Simulation summary

AM05 run on ordered ZnSe0.4Te0.6 (space group R3m) finished: volume = 26.7 Å³/atom
SevenNet-0 (machine-learned potential) run on InPO2S2 (space group P1) finished: volume = 22.4 Å³/atom
HSE06 hybrid DFT run on Sn2AsSe (space group R-3m) finished: volume = 25.1 Å³/atom
r2SCAN meta-GGA run on SrPdSiGe2 (space group Fmm2) finished: volume = 19.9 Å³/atom
MS1 run on In4AlN2As3 (space group R3m) finished: volume = 21.9 Å³/atom
SOGGA run on Ga2NSb (space group Pmc21) finished: volume = 18.3 Å³/atom
r2SCAN meta-GGA run on HfTa2O7 (space group Pa-3) finished: volume = 19.5 Å³/atom
PET-MAD-S 1.6 (machine-learned potential) run on L12 TiAl3, +1% biaxial strain in the (001) plane finished: volume = 15.7 Å³/atom
r2SCAN meta-GGA run on InNiVBr6 (space group P312) (remark: not the ground state) finished: volume = 27.3 Å³/atom
PET-OMat-S (machine-learned potential) run on Y3SbAsSe (space group C2) finished: volume = 26.3 Å³/atom
HSE06+D3 run on BeZnI3Br (space group P1) finished: volume = 37.4 Å³/atom
r2SCAN meta-GGA run on ordered In0.5Al0.25Ga0.25Te0.75Se0.25 (space group Cm) finished: volume = 31.2 Å³/atom
PET-OMAD-S (machine-learned potential) run on ordered Sr0.5Ca0.5Ag (space group P4/mmm) finished: volume = 26.2 Å³/atom
SevenNet-0 (machine-learned potential) run on AlCu (space group P6/mmm), -1.2% uniaxial strain along [1-100] finished: volume = 15.4 Å³/atom; vs measured: unstrained AlCu (C2/m): volume 14.03 Å³/atom (diffraction)
r2SCAN meta-GGA run on Cs2HfCl4Br2 (space group C2/m), +2% biaxial strain in the (100) plane finished: volume = 34.0 Å³/atom
DFT-LDA run on MgPb2SnSe4 (space group C2/m) finished: volume = 25.1 Å³/atom
PET-OMAD-S (machine-learned potential) run on Ba2SrAs2 (space group P-3m1), -1.5% biaxial strain in the (0001) plane finished: volume = 34.5 Å³/atom
r²SCAN+rVV10 run on vulcanite CuTe finished: volume = 22.7 Å³/atom; vs measured: volume 21.37 Å³/atom (diffraction)
PET-OMat-S (machine-learned potential) run on SnGe2 (space group P-3m1) finished: volume = 28.0 Å³/atom
AM05 run on LaCuO2 (space group P63/mmc), +1% biaxial strain in the (0001) plane finished: volume = 18.2 Å³/atom; vs measured: unstrained LaCuO2 (R-3m): volume 18.10 Å³/atom (diffraction)
SevenNet-0 (machine-learned potential) run on MoN (space group P63/mmc), -1.2% biaxial strain in the (11-20) plane finished: volume = 10.1 Å³/atom; vs measured: unstrained MoN (P63mc): volume 10.01 Å³/atom (diffraction)
SevenNet-0 (machine-learned potential) run on HfZr2VN4 (space group Pmmm) finished: volume = 11.4 Å³/atom
r²SCAN+D3(BJ) run on Li2H6PtO6 (space group P-3) finished: volume = 7.2 Å³/atom
HSE06 hybrid DFT run on TlInS (space group Cmcm), -1.6% biaxial strain in the (001) plane finished: volume = 28.2 Å³/atom
N12 run on NH4At (space group Imm2), +1% biaxial strain in the (001) plane finished: volume = 18.3 Å³/atom
DFT-LDA run on Mg3SSe2 (space group Immm), +1% biaxial strain in the (001) plane finished: volume = 19.5 Å³/atom
r2SCAN meta-GGA run on ZrIrAuAl (space group F-43m) finished: volume = 17.0 Å³/atom
DFT (PBEsol) run on ZnTaN2 (space group I41/amd) finished: volume = 10.2 Å³/atom
PET-OMat-S (machine-learned potential) run on Li4CaN2 (space group R-3m) finished: volume = 12.3 Å³/atom
rVV10 run on ordered In0.75Ga0.25Se0.5S0.5 (space group R3m), at 1.5 GPa finished: volume = 26.4 Å³/atom
rVV10 run on ZrPt2S2Te4 (space group P3m1), at 1.5 GPa finished: volume = 24.3 Å³/atom
vdW-DF-cx run on tetragonal zircon BiVO4 (space group I41/amd), +1.5% biaxial strain in the (001) plane finished: volume = 15.0 Å³/atom; vs measured: unstrained BiVO4 (I41/amd): volume 14.63 Å³/atom (diffraction)